compound & symmetry & system & theory & volume [Å³/atom] & observed \\
\hline
Hf4ZnGaN2 & P-6m2 & - & rVV10 & 15.9 & - \\
Sr$_3$SnO$_4$ & Amm2 & - & HSE & 17.1 & - \\
tellurium trioxide & R$\bar{3}$c & - & OFR2 & 11.6 & volume = 11.27 Å³/atom (diffraction) \\
LaAg$_2$Ga$_2$ & I4/mmm & - & rev-vdW-DF2 & 21.4 & - \\
MgYAu$_2$Cd$_2$ & P$\bar{3}$m1 & biaxial ε$_∥$ = +0.5%, (0001) plane & HSE & 21.5 & - \\
AlAu & Cm & - & GGA-PBEsol & 16.4 & - \\
CdAg$_2$SnS$_4$ & I$\bar{4}$ & - & r2SCAN+rVV10 & 24.2 & - \\
YZr$_3$Co$_6$Al$_2$ & R3m & - & vdW-DF3-opt1 & 14.3 & - \\
ordered ZnS$_{0.25}$Se$_{0.75}$ & P3m1 & at 1.5 GPa & GGA-PBEsol & 21.1 & - \\
In2PSb & C2/m & - & HSE & 24.2 & - \\
BeCd2O3 & Imm2 & -0.8% biaxial strain in the (001) plane & GGA-PBEsol & 12.1 & - \\
WC-type niobium nitride & - & - & PET-OMAD-S (machine-learned potential) & 10.7 & volume = 10.44 Å³/atom (diffraction) \\
TiSn$_3$Te$_7$S & Pm & - & rVV10 & 31.9 & - \\
Mg2STe & P3m1 & - & HSE & 27.7 & - \\
ScLuTe3 & Cmc21 & - & r2SCAN+D3(BJ) & 31.9 & - \\
Ta$_3$In & P4/mmm & - & r²SCAN & 18.7 & - \\